A 2D sheet of MoS₂ (+2.4% biaxial strain in its plane) was studied in HSE06@PBE, where its computed band gap equals 1.66 eV. Experimentally, unstrained CuInSe2 (I-42d) has a band gap of 1.04 eV (298 K). CuAu-ordered CuInSe₂ (-2% biaxial strain in the (001) plane) was studied in WC, where its computed band gap equals 0.00 eV. Within PBE, LaSc₂RuO₆ [R3] (+6.75% shear strain between [0001] and [1-100]) (remark: doubtful: so small a gap may close between the k-points) is found to have a computed band gap of 0.02 eV. LaBi₂AlO₆ [R3] was studied in PBEsol, where its computed band gap equals 2.78 eV. Experimentally, In0.5Al0.5P (zincblende random alloy, F-43m) has a smallest direct gap of 2.6 eV (film, low-temperature optical absorption). Within HSE06@PBE, ordered In₀.₅Al₀.₅P [P4̄m2] is found to have a computed band gap of 2.30 eV. As measured, LaH2 (Fm-3m) has a band gap of 0 eV (metallic, no gap). fluorite-type LaH2 [Fm-3m] (started as fluorite) was studied in PBEsol, where its computed band gap equals 0.00 eV. Within PBE, Pd₃Cu [Cmmm] (-0.8% biaxial strain in the (001) plane) is found to have a computed band gap of 0.00 eV. Ni₆Si₂Ge [P6̄] (at 10 GPa) was studied in PBEsol, where its computed band gap equals 0.00 eV. Experiment gives KTaO3 (Pm-3m) a band gap of 3.5 eV (powder, diffuse reflectance). KTaO3 [Cmcm] was studied in HSE06@PBE, where its computed band gap equals 5.89 eV. As measured, Si3N4 (amorphous) at ambient pressure has a band gap of 5.0 eV (approximate value). β-Si3N4 [P63/m] (at 10 GPa) was studied in HSE06@PBE, where its computed band gap equals 5.92 eV. Within rSCAN, ordered W₀.₅Mo₀.₅S₃ [P4mm] is found to have a computed band gap of 0.00 eV. Within HSE06@PBE, ordered Sn₀.₂Ge₀.₄Si₀.₄ [Cm] (+0.5% biaxial strain in the (001) plane) is found to have a computed band gap of 0.80 eV. In the lab, AlAs (F-43m) shows a band gap of 2.2 eV (0 K). wurtzite AlAs [P6₃mc] was studied in mBJ, where its computed band gap equals 2.37 eV. ordered Hf₀.₂₅Ti₀.₇₅O₂ [C222] (+3% biaxial strain in the (100) plane) was studied in PBE, where its computed band gap equals 2.29 eV. Ti₃C₂F [P4̄m2] (+2.25% shear strain between [100] and [001]) was studied in PBEsol, where its computed band gap equals 0.00 eV. Within HSE06@PBE, ordered Sn₀.₂₅Ge₀.₂₅Si₀.₅O₂ [Cmmm] (at 20 GPa) is found to have a computed band gap of 5.48 eV. In the lab, unstrained C (phase not stated) shows a band gap of 5.2 eV. C [Fmmm] (-1% uniaxial strain along [100]) was studied in GFN1-xTB (tight binding), where its computed band gap equals 0.00 eV. In the lab, unstrained InP (zinc-blende, F-43m) shows a band gap of 1.29 eV. Within HSE03, ZB InP (+3.6% shear strain between [110] and [001]) is found to have a computed band gap of 1.17 eV. Within LDA, MgPbO₂I₂ [Pmm2] is found to have a computed band gap of 0.00 eV. InGa₂P₃ [I4̄m2] was studied in PBE0@PBE, where its computed band gap equals 2.63 eV. Within PBEsol, GaB₄N₃As₂ [R3m] (on the lattice of GaB4N3P2) is found to have a computed band gap of 0.00 eV. HgZnSiS₄ [I4̄] was studied in PBE, where its computed band gap equals 1.67 eV. CdHfBr₆ [R3] was studied in PBE0@PBE, where its computed band gap equals 4.88 eV. Within GW (G0W0@PBE), LuCuNBr [P3m1] (remark: doubtful) is found to have a computed band gap of 2.38 eV.